DFT results

When CaNiP2O7 (P-1) is calculated with Boltzmann equation in r²SCAN+U, the relative contribution of phonon coherences to the lattice thermal conductivity at 300 K (BTE, r2SCAN+U) is 24.56 % and the mode-averaged phonon linewidth normalized by frequency at 300 K in r2SCAN with a Hubbard U correction is 3.2 %.
We ran r²SCAN, for the best-conducting or the mean polarisation on Th₂SeI₂ (R-3m, no. 166) (remark: above a zero of ε1 at 2.01 eV that is too damped to count) and found that its lowest plasmon energy (best-conducting or mean polarization) is 15.87 eV.
When Ni₆ZnSb (Fm-3m, no. 225) is calculated with DFT (r2SCAN), the rms Fermi velocity is 3.13 10⁵ m/s, the plasma frequency for light polarized along a is 3.41 eV, the b-axis plasma frequency is 3.41 eV and the Drude plasma frequency for E ∥ c is 3.41 eV.
We ran r²SCAN+rVV10 on the Nd₄Sb₃ (211) surface (I-43d, no. 220) and found that its E_surf is 1.12 J/m².
When Ta₂NiS₄ (P-3m1, no. 164) is calculated with r²SCAN+rVV10, with independent particles, the film extinction coefficient at 365 nm is 1.60 and the n (film, λ = 365 nm) is 3.40.
We ran hybrid DFT (HSE06) on DyAgTe2 (P-421m) (remark: 4f levels left out) and found that its theoretical energy band gap is 1.44 eV.
When CsCl-type YAg is calculated with r²SCAN+rVV10, the volume is 23.5 Å³ per atom. In experiments on it, the volume is 23.52 Å³/atom (diffraction).
When YGaTe₂ (R-3m, no. 166) is calculated with r²SCAN+rVV10, the volume is 30.7 Å³ per atom.
We ran DFT (r2SCAN) on La₅Ge₅Si₂ (Cmcm, no. 63) and found that its volume is 25.0 Å³ per atom.
When CaV₃O₅ (Cmcm, no. 63) is calculated with DFT (r2SCAN), the maximum on-site magnetic moment is 1.66 Bohr magnetons, the Js is 0.00 T and the E(lowest non-FM order) − E(FM) is -123 meV per magnetic atom.
We ran DFT (r2SCAN) on Ba₇SiN₆ (Pbcn, no. 60) and found that its volume is 21.5 Å³ per atom.
We ran hybrid DFT (HSE06) on BiGaSe₃ (P2₁/m, no. 11) and found that its theoretical lowest direct bandgap is 1.82 eV.
We ran DFT (PBEsol) on Sc₂Ir₆B (Fm-3m, no. 225) and found that its volume is 14.1 Å³ per atom.
We ran DFT (r2SCAN) on Ba₃MgO (Pm-3m, no. 221) and found that its shear modulus is 14 GPa and its elastic modulus is 35 GPa.
We ran perturbation theory (r²SCAN) on Zn₃SeS₂ (Cc, no. 9) and found that its high-frequency dielectric constant used as input to AMSET is 5.8.
When double perovskite Sr₂YSbO₆ is calculated with hybrid DFT (HSE06), the theoretical lowest direct bandgap is 5.85 eV.
When WC-type zirconium monotelluride is calculated with DFT (r2SCAN), the shear modulus is 59 GPa and the elastic modulus is 147 GPa.
When Ca₃AlSb₃ (Pnma, no. 62) is calculated with r²SCAN+rVV10 with independent particles and HSE06's gap, where absorption reaches 1 per μm (remark: 0.74 eV above the gap), the absorption onset (α = 1 μm⁻¹) is 1.51 eV.
When ScMg₂Rh₃ (P-3m1, no. 164) is calculated with DFT (r2SCAN), the net magnetization is 0.00 Bohr magnetons per atom.
When ZnTi6N4 (Cmcm) is calculated with r²SCAN with the coupling to phonons, the Sommerfeld constant from r2SCAN with any spin-orbit coupling correction included is 18.26 mJ/(mol K²).
When the La₃TiO (111) surface (Pm-3m, no. 221) is calculated with r²SCAN+rVV10, the E_vac − EF is 3.22 eV.
When BiMg₂InN₄ (Pmn2₁, no. 31) is calculated with DFT (r2SCAN), the theoretical energy band gap is 0.70 eV.
We ran hybrid DFT (HSE06) on GeSb₂O₅ (C2/c, no. 15) and found that its theoretical energy band gap is 3.75 eV.
We ran r²SCANh on N-diniobium pentoxide and found that its theoretical lowest direct bandgap is 3.41 eV, its theoretical band gap with SOC is 2.96 eV, its theoretical density is 4.50 g/cm^3 and its formation energy with respect to competing phases is -76 meV/atom. In experiments on Nb2O5 (orthorhombic T-phase, Pbam), the band gap is 3.42 eV (powder, UV-vis spectroscopy). In experiments on Nb2O5 (orthorhombic, Pbam), the band gap is 3.5 eV. In experiments on Nb2O5 (phase not stated), the density is 4.47 g/cm³ (given as specific gravity).